Formula & Symmetry & System & Functional & Result & experiment \\
\hline
tetragonal K₃CuO₂ & P4₂/mnm, No. 136 & - & r2SCAN & atomic volume 20.9 A^3/atom & - \\
tetragonal InPS₄ & I4̄, No. 82 & - & r2SCAN0 & theoretical band gap 4.61 eV & band gap = 3.44 eV \\
orthorhombic ScGaF₆ & Imma, No. 74 & nonmagnetic calculation & r2SCAN & mass per unit volume 2.65 g/cm³; crystal binding energy relative to isolated atoms 5.08 eV atom⁻¹ & - \\
Mn2OCl2 & P-3m1 & - & a test of r2SCAN's magnetic order (no splitting calculated) & HSE06 mean altermagnetic band splitting 0.000 eV & - \\
orthorhombic MnFeSe₂ & Ibam, No. 72 & - & r2SCAN & magnetic moment per atom 0.25 μ_B/atom & - \\
monoclinic SrCo₄O₈ & C2/m, No. 12 & - & r2SCAN+U & formation energy per atom -1.45 eV atom⁻¹ & - \\
tetragonal KTlBr₄ & I4₁/a, No. 88 & - & PBE & magnetic moment per atom 0.00 μ_B/atom & - \\
HgTlSi5As3 & P3m1 & - & r2SCAN+rVV10 & modulus of elasticity in shear 19 GPa; E 49 GPa & - \\
orthorhombic MgMnCl₄ & P2₁2₁2, No. 18 & - & r2SCAN+U & mass per unit volume 2.75 g/cm³; energy relative to competing phases 21 meV atom⁻¹ & - \\
γ''-NbNi3 & I4/mmm & - & r2SCAN & bulk elastic modulus 230 GPa & - \\
triclinic AgLuAu₂Cl₆ & P1̄, No. 2 & - & r2SCAN & formation energy per atom -1.25 eV atom⁻¹ & - \\
SrPt3Al2 & P6/mmm & - & r2SCAN & magnetic moment per atom 0.00 μ_B/atom & - \\
orthorhombic Na₂CuTaSe₄ & Fddd, No. 70 & - & HSE06 & atomic volume 27.2 A^3/atom & - \\
rhombohedral AlCrO₃ & R3c, No. 161 & transition: Curie & r2SCAN+U fit to orders & Curie-Weiss temperature from energy mapping 99 K; magnon bandwidth W from a fit to the energies of magnetic configurations 36 meV; spin stiffness D (fit to magnetic orderings) 32 meV Å² & - \\
monoclinic PbGe(AsO₄)₂ & C2/m, No. 12 & - & derived from r2SCAN and from AFQMC on cohesion (with the RPA's size correction) & cohesive energy density (CED) by auxiliary-field QMC 0.336 eV/Å³ & - \\
orthorhombic V₂OCl₂ & Fddd, No. 70 & double counting: following, kelvin: 600 & PBEsol+DMFT at 600 K, paramagnetic & theoretical paramagnetic-phase band gap from dynamical mean-field theory 2.1 eV; largest long-lived local moment along one axis in paramagnetic DMFT 2.9 Bohr magnetons; largest instantaneous local magnetic moment along one axis from DMFT 2.99 Bohr magnetons & - \\
orthorhombic NaBaI₃ & Cmcm, No. 63 & - & diffusion Monte Carlo on cohesion (with LDA's fixed nodes) & cohesive energy E_coh from diffusion quantum Monte Carlo 3.33 eV atom⁻¹ & - \\
perovskite lanthanum titanium trioxide & Pnma, No. 62 & - & r2SCAN & atomic volume 12.4 A^3/atom & volume = 12.52 Å³/atom (diffraction) \\
trigonal La₄Pt₂CdAs₃ & P3m1, No. 156 & - & r2SCAN & bulk elastic modulus 77 GPa & - \\
rhombohedral sodium hexafluorophosphate & R3, No. 146 & - & HSE06 & theoretical E_g (direct) 10.14 eV & - \\
NpNiB4 & Pbam & - & PBEsol & theoretical band gap 0.00 eV & - \\
half-Heusler HfRhSb & F-43m & - & r2SCAN with spin-orbit coupling & r²SCAN-calculated overall uniaxial share of spin polarisation at the conduction band edge 33 %; valley splitting energy at the top of the valence band with the r2SCAN meta-GGA 0.000 meV & - \\
monoclinic Mg₂FeO₃ & C2/m, No. 12 & - & r2SCAN+U & mass per unit volume 4.39 g/cm³; energy relative to competing phases 14 meV atom⁻¹ & - \\
TiO2 & Pbcn & - & an optimally tuned hybrid & theoretical band gap 3.92 eV & TiO2 (I41/amd): optical gap = 3.2 eV (the edge, not the first allowed direct transition, at room temperature, by optical absorption) \\
orthorhombic AlHTe & Pnnm, No. 58 & - & HSE06 & magnetic moment per atom 0.00 μ_B/atom & - \\
tetragonal lithium calcium germanate & I4̄2m, No. 121 & - & PBE & formation energy per atom -2.25 eV atom⁻¹ & - \\
stannite Cu2CdSnS4 & I-42m & - & HSE06 & theoretical E_g (direct) 1.09 eV & band gap = 1.4 eV (tetragonal) \\
monoclinic Cs₂RbTe₂ & C2/m, No. 12 & - & HSE06 & theoretical E_g (direct) 1.74 eV & - \\
cubic potassium cadmium fluoride & - & - & PBE0 & theoretical band gap 5.85 eV & - \\
Cu2HgSiS4 & Pmn21 & - & HSE06 & theoretical E_g (direct) 1.68 eV; theoretical fundamental gap including spin–orbit effects 1.68 eV & - \\
RbZnBr3 & Pm-3m & - & HSE06 & theoretical band gap 1.46 eV & - \\
orthorhombic LaCuSeS & Pnma, No. 62 & - & PBE & theoretical band gap 1.58 eV & - \\